When luzonite Ga0.75Al0.25As (+2.4% biaxial (001) strain at constant perpendicular cell length) is calculated with GFN1-xTB (tight binding), the E_strained − E_unstrained is 9.478 meV/atom and the half-trace of the in-plane stress tensor (compression negative) is 2.642 GPa.
When TiAl2 intermetallic (Fm-3m) (at the lattice parameters of PtAl2) is calculated with LDA (remark: without LO-TO splitting), the highest optical phonon frequency at Γ is 385 cm⁻¹.
When h-BN (P63/mmc) is calculated with PBEsol, the theoretical Eg^dir is 3.468 eV. Experiment gives BN (hexagonal (layered), P63/mmc) a smallest direct gap of 6.42 eV (film, 300 K, photocurrent excitation spectroscopy).
We ran LDA on a sheet of VSnS4 (-0.75% biaxial strain in its plane) (remark: doubtful) and found that its E_strained − E_unstrained is 1.241 meV/atom and its mean normal membrane stress (tension positive) is -0.710 N/m.
We ran PBE on ordered HgSe0.5Te0.5 (P-4m2) (-3% strain applied along the [001] axis) and found that its E_strained − E_unstrained is 1.762 meV/atom and its σ (uniaxial, tension positive) is -0.527 GPa.
We ran GW (G₀W₀@PBE) on ordered In0.5Ga0.5N (P3m1) (+1% strain applied along the [0001] axis) and found that its theoretical Eg^dir is 0.706 eV. Experiment gives In0.5Ga0.5N (alloy, wurtzite, P63mc) a band gap of 1.75 eV (film, 295 K, optical absorption).
When MgZn (P-6m2) (+1.5% biaxial strain in the (0001) plane, other dimensions held) is calculated with PBEsol (remark: without LO-TO splitting), the highest optical phonon frequency at Γ is 284 cm⁻¹.
When HfSiC2 (P63mc) is calculated with r2SCAN, the me* is 0.53 m_0.
When ZrTaC2 (P4/mmm) is calculated with LAK, the theoretical energy band gap is 0.00 eV.
When ordered W0.75Mo0.25Se2 (P-6m2) (external pressure of 8 GPa) is calculated with HSE06@PBE, the theoretical energy band gap is 0.84 eV.
We ran PBEsol on cubic BaF2 and found that its VRH shear modulus G is 25.97 GPa, its Young's modulus (Voigt–Reuss–Hill average) is 68.45 GPa, its stiffness matrix element C11 is 96.68 GPa, its stiffness matrix element C12 is 45.58 GPa and its stiffness matrix element C44 is 26.25 GPa. As measured, BaF2 (Fm-3m) has a shear modulus of 25.1 GPa (fluorite), a Young's modulus of 66.8 GPa (298 K, Hill average of single-crystal elastic constants), a C11 of 90.7 GPa (293 K), a C12 of 41 GPa (293 K) and a C44 of 25.68 GPa (single crystal, 298 K).
We ran PBE on Mg4Ir10CoNiB4 (P4/m) and found that its DOS within ~0.4 eV of EF is 0.598 states/eV per atom, its spin polarisation near the Fermi level is -15.35 % and its largest atomic spin magnetic moment is 1.768 μ_B.
When InGa3Te4 (P3m1) is calculated with PET-MAD-S 1.6+D3(BJ) (machine-learned potential), the formation enthalpy is -0.43 eV atom⁻¹.
When HfSi4CGe4 (R3m) is calculated with PBEsol, the DOS within ~0.2 eV of EF is 0.509 states/eV per atom.
When In4Ga2P3As3 (Cm) (ε_biax = +1.5% in the (001) plane) is calculated with LDA, the longest As bond length in the first coordination shell is 2.612 Å and the strain component in the direction normal to (001) is -0.935 %.
We ran HSEsol on Na3CuBr4 (sodium copper bromide) (P-43m) and found that its theoretical Eg^dir is 3.385 eV.